1. BaMgZnP2 [P3m1]: HSE calculated electronic band gap 1.58 eV
2. zirconium silicon telluride [P-3m1]: r²SCAN+rVV10 calculated electronic band gap 0.00 eV
3. Lu2CdSnO6 [R3]: PBEsol, Reuss's bound at 300 K BR (300 K, PBEsol) 152.8 GPa
4. iron dioxide [I-42d]: r²SCAN D_calc 3.28 g/cm³, formation energy ΔEcp relative to the most competing phases 256 meV atom⁻¹, cohesive energy per atom 4.61 eV atom⁻¹, N(EF) 0.12 per eV per atom
5. (Se5S3)(Br2)2 [Cm]: HSE calculated direct gap Eg^dir 2.75 eV
6. CaNi4In [F-43m]: r²SCAN atomic volume 14.2 Å3/atom
7. anti-Th3P4-type Gd4Bi3: r²SCAN+rVV10 net magnetization 4.26 μB per atom
8. AcAlO3 [Pm-3m]: r²SCAN D_calc 8.70 g/cm³, formation energy ΔEcp relative to the most competing phases -112 meV atom⁻¹, cohesive energy per atom 6.72 eV atom⁻¹
9. AlSbBr6 [Cm]: r²SCAN+rVV10 net magnetization 0.00 μB per atom
10. Na2CdH4 [Fd-3m]: r²SCAN net magnetization 0.00 μB per atom
11. Co2CrO6 [P-31m]: r²SCAN+rVV10 D_calc 5.04 g/cm³, formation energy ΔEcp relative to the most competing phases 193 meV atom⁻¹, cohesive energy per atom 4.77 eV atom⁻¹, N(EF) 0.59 per eV per atom
12. Ba2HfGeO6 [Fm-3m]: HSE enthalpy of formation -2.85 eV atom⁻¹
13. Na2CdO2 [Cc]: HSE calculated electronic band gap 2.16 eV
14. Ti5W4Os3Cu6 [P4mm]: GGA-PBE atomic volume 14.4 Å3/atom
15. CsBaAcCl6 [P-6]: GGA-PBE enthalpy of formation -2.46 eV atom⁻¹
16. PtCrO4 [Cmmm]: r²SCAN+U D_calc 8.39 g/cm³, formation energy ΔEcp relative to the most competing phases 5 meV atom⁻¹, N(EF) 0.36 per eV per atom
17. NbNiPt [P42nm], without spin polarization: r²SCAN enthalpy of formation -0.51 eV atom⁻¹
18. VCr2Si6 [Immm]: GGA-PBE atomic volume 12.2 Å3/atom
19. EuBeSi [P63/mmc]: r²SCAN+rVV10 D_calc 5.39 g/cm³, cohesive energy per atom 4.18 eV atom⁻¹, N(EF) 0.852 per eV per atom
20. rubidium tin trichloride [R3m]: r²SCAN enthalpy of formation -1.57 eV atom⁻¹
21. Be4Si2O7(OH)2 [Imm2]: r²SCAN+rVV10 D_calc 2.37 g/cm³, formation energy ΔEcp relative to the most competing phases 55 meV atom⁻¹, cohesive energy per atom 5.92 eV atom⁻¹ [expt.: Be4Si2O7(OH)2 (bertrandite, Cmc21): density = 2.6 g/cm³ (298 K)]
22. HgPdSe2 [C2/m]: r²SCAN+rVV10 εs 15.7
23. LiNi2AlO4 [Cmmm]: r²SCAN net magnetization 0.00 μB per atom
24. KBe2H5 [P321]: r²SCAN D_calc 1.14 g/cm³, formation energy ΔEcp relative to the most competing phases -3 meV atom⁻¹, cohesive energy per atom 2.75 eV atom⁻¹
25. Lu3FeIr5 [Imma]: LDA D_calc 17.54 g/cm³, N(EF) 0.75 per eV per atom
26. Cu2CdO2 [I-42d]: HSE calculated electronic band gap 1.40 eV
27. Cs2HgCl4 [I4/mmm]: HSE atomic volume 36.0 Å3/atom [expt.: Cs2HgCl4 (Pnma): volume = 35.38 Å³/atom (diffraction)]
28. Bi7Se9Br3 [P3]: HSE calculated electronic band gap 1.64 eV
29. Li2SiAs2 [P212121]: r²SCAN net magnetization 0.00 μB per atom
30. NaCd2 [I4/mmm]: r²SCAN net magnetization 0.00 μB per atom
31. TlSiTe2 [P21/c]: HSE calculated electronic band gap 1.36 eV
32. zinc tantalate [P-31m]: r²SCAN atomic volume 11.6 Å3/atom [expt.: ZnTa2O6 (Pbcn): volume = 11.32 Å³/atom (diffraction)]